Computed values

According to AM05, SrSiO3 [Pm-3m] (at 15 GPa) has an atomic volume of 9.2 Å3/atom. In the lab, SrSiO3 (C2/c) at ambient pressure shows a volume of 14.92 Å³/atom (293 K, diffraction). At the HSE level, Li1 O1 [P4$_2$/mnm] ([100] axis strained uniaxially by +1.6%) shows an atomic volume of 9.7 Å3/atom. When unstrained Li1 O1 (P63/mmc) is measured, the volume is 8.47 Å³/atom (diffraction). At the r2SCAN+rVV10 level, Sc2 Se3 [Pnma] shows an atomic volume of 21.0 Å3/atom. According to GGA-PBEsol, C1 Hf1 N2 V3 [Imm2] has an atomic volume of 10.5 Å3/atom. According to r²SCAN, KF [Fm-3m] (-0.8% biaxial strain in the (111) plane) has an atomic volume of 18.6 Å3/atom. Experimentally, unstrained KF (Fm-3m) has a volume of 19.11 Å³/atom (diffraction). According to GGA-PBEsol, CsBrF2 [C2/m] has an atomic volume of 30.8 Å3/atom. At the PET-MAD-S 1.6 (machine-learned potential) level, beta-NaFeO2-type ZnGeN$_2$ ([100] axis strained uniaxially by -2%) shows an atomic volume of 11.2 Å3/atom. Experimentally, unstrained ZnGeN2 (Pna21) has a volume of 11.40 Å³/atom (diffraction). According to AM05, C54 NbSi$_2$ has an atomic volume of 14.3 Å3/atom. When NbSi2 (P6222) is measured, the volume is 14.60 Å³/atom (diffraction). According to r²SCAN, CdPbAs2 [P-4m2] has an atomic volume of 30.0 Å3/atom. At the BLYP level, Al1 In1 Sb2 [P3m1] shows an atomic volume of 35.5 Å3/atom. According to rVV10, Mo1 S3 Se1 Ti1 [P3m1] has an atomic volume of 19.7 Å3/atom. At the HISS level, Fe1 Pb1 [P6/mmm] shows an atomic volume of 21.7 Å3/atom. At the optB88-vdW level, Nb6 Pd1 Ta1 [Pm$\bar{3}$] shows an atomic volume of 18.1 Å3/atom. According to HSE, epsilon-Co$_3$N (remark: doubtful) has an atomic volume of 11.1 Å3/atom. At the rMS-RPBEl level, Ag1 In1 Pd1 Pt1 [Pmmm] shows an atomic volume of 16.5 Å3/atom. According to r²SCAN, Cu1 Mo1 Ni1 Ti3 [I4/mmm] has an atomic volume of 14.5 Å3/atom. According to GAM, Al3 Hf1 N3 Zr5 [Cm] has an atomic volume of 16.1 Å3/atom. At the r²SCAN level, Ga4 Lu1 Ti2 [I4/mmm] ([001] axis strained uniaxially by +2.4%) shows an atomic volume of 17.4 Å3/atom. According to r²SCAN, Mo3 Ru1 [Immm] has an atomic volume of 15.2 Å3/atom. At the rSCAN level, BaCu2AsP [I4mm] shows an atomic volume of 20.2 Å3/atom. At the HSE level, In1 O3 Sb1 [R3c] shows an atomic volume of 15.9 Å3/atom. At the WC level, monoclinic ZrO$_2$ (under 10 GPa) shows an atomic volume of 10.9 Å3/atom. In experiments on ZrO2 (P21/c) at ambient pressure, the volume is 11.73 Å³/atom (298 K, diffraction). At the r²SCAN level, Al1 H1 P1 Rb1 [P6$_3$mc] (biaxial ε$_∥$ = -1.5%, (0001) plane) shows an atomic volume of 21.3 Å3/atom. At the GGA-PBEsol level, CdMg3S3Se [Pmm2] shows an atomic volume of 23.9 Å3/atom.